First-principles data

We ran DFT-LDA on a sheet of NiO (on the lattice of SnO) and found that its work function is 5.30 eV.

When ordered In0.25Ga0.625Al0.125N (Cm, No. 8) (+4.5% biaxial strain in (100), no Poisson relaxation) is calculated with DFT (PBE), the theoretical energy band gap is 0.68 eV.

When unstrained SrTe (Fm-3m) is measured, the smallest direct gap is 3.6 eV (optical spectroscopy). When rock salt strontium monotelluride (Fm-3m, No. 225) (under biaxial strain of -1.2% in the (111) plane) is calculated with PBE0, the theoretical smallest valence-to-conduction band gap at the same k-point is 3.826 eV.

When HfZr5N6 (Cm, No. 8) (under biaxial strain of -0.8% in the (001) plane) is calculated with DFT (PBEsol), the lattice parameter a is 12.06 Å, the b is 3.132 Å, the lattice constant c is 7.750 Å, the calculated density is 8.572 g/cm3, the mean nearest-neighbour distance is 2.250 Å and the shortest Zr–neighbor distance in the first coordination shell is 2.253 Å.

We ran rSCAN on NiAl5 (C2/m, No. 12) (under biaxial strain of +3% in the (001) plane) and found that its theoretical energy band gap is 0.00 eV.

When Ba3SeTe2 (P-6m2, No. 187) is calculated with MACE-MPA-0 (machine-learned potential), the VRH shear modulus G is 17.92 GPa, the Young's modulus E in the Hill approximation is 44.91 GPa, the single-crystal elastic constant C11 is 51.34 GPa, the single-crystal elastic constant C12 is 19.19 GPa, the single-crystal elastic constant C13 is 17.73 GPa and the single-crystal elastic constant C33 is 61.68 GPa.

When CuGeSeTe (P4/mmm, No. 123) is calculated with DFT (PBEsol), the incompressibility is 71 GPa.

When MgAg2SiS4 (I-4) (+3% biaxial strain in the (001) plane) is calculated with DFT (PBEsol), the ΔE vs. the undeformed cell is 6.275 meV per atom and the mean biaxial stress (tension positive) is 1.547 GPa.

We ran SevenNet-0 (machine-learned potential) on Ba2RuSnO6 (Fm-3m) (remark: without LO-TO splitting) and found that its highest-frequency Γ mode without LO–TO splitting is 689 cm-1.

We ran optB88-vdW on a sheet of Bi5SbTe9 and found that its theoretical energy band gap is 0.89 eV.

Experimentally, unstrained C (diamond, Fd-3m) has a band gap of 5.5 eV. When carbon (Fd-3m, No. 227) (under biaxial strain of -0.5% in the (111) plane) is calculated with non-SCC DFTB (tight binding), the theoretical energy band gap is 7.71 eV.

When GaAlNP (P3m1, No. 156) (-1.2% [11-20] uniaxial strain) is calculated with PET-OMat-S (machine-learned potential), the wavenumber of the lowest-lying optical phonon at the Brillouin zone centre (negative if imaginary) is 110.4 cm-1.

We ran Stillinger-Weber (force field) on zinc blende ZnS (-2.4% [110] uniaxial strain) and found that its ΔE vs. the undeformed cell is 2.849 meV per atom and its stress along the uniaxial loading direction (positive for tension) is -2.209 GPa.

We ran DFT (PBEsol) on TaMoC2 (R-3m, No. 166) and found that its heat of formation is -0.29 eV per atom.

When PtHgIn (P3m1, No. 156) (under biaxial strain of -2.4% in the (0001) plane) is calculated with WC, the DOS near EF (about ±0.2 eV) is 0.404 states/eV per atom.

When NbSSe (P-6m2, No. 187) is calculated with DFT-LDA (remark: doubtful: it includes the strain energy of another functional's geometry), the heat of formation is -1.06 eV per atom.

As measured, ZrNiAl (P-62m) has a = 6.915 Å (X-ray diffraction). When ZrNiAl (P-62m, No. 189) is calculated with DFT (PBEsol), the lattice parameter a is 6.814 Å, the lattice constant c is 3.487 Å, the calculated density is 6.285 g/cm3, the mean nearest-neighbour distance is 2.560 Å, the shortest Ni–neighbor distance in the first coordination shell is 2.431 Å and the longest Ni bond length in the first coordination shell is 2.699 Å.

We ran DFT (PBEsol) on ordered Ge0.5Sn0.5Ta2C2 (P3m1, No. 156) ([11-20]–[1-100] shear strain: +3.38%) and found that its mean nearest-neighbour distance is 2.133 Å, its shortest Ge–neighbor distance in the first coordination shell is 2.665 Å and its longest Ge bond length in the first coordination shell is 2.779 Å.

We ran revTPSS on LiAgSe (P4/nmm, No. 129) (under biaxial strain of +1% in the (001) plane) and found that its ΔE vs. the undeformed cell is 0.173 meV per atom and its mean biaxial stress (tension positive) is 0.813 GPa.

Experimentally, unstrained SiO2 (Cc) has a volume of 14.65 Å³/atom (diffraction). We ran DFT (PBE) on silicon dioxide (Cc, No. 9) (+3% [010] uniaxial strain) and found that its volume per atom is 16.2 Å³/atom.

We ran DFT (PBE) on indium metal (C2/m, No. 12) and found that its DOS near EF (about ±0.4 eV) is 0.494 states/eV per atom and its ΔE (vs. Pm-3m phase) is -69.88 meV per atom.

We ran DFT (PBE) on ordered In0.5GaAl0.5O3 (R3, No. 146) (+1.5% biaxial strain in (0001), no Poisson relaxation) and found that its electron band mass is 0.22 m_0.

When a sheet of BiSbSe3 is calculated with hybrid DFT (HSE06), the theoretical smallest valence-to-conduction band gap at the same k-point is 1.480 eV.

When HfTiS4 (I-4m2) is calculated with MACE-MPA-0 (machine-learned potential), the volume per atom is 21.9 Å³/atom.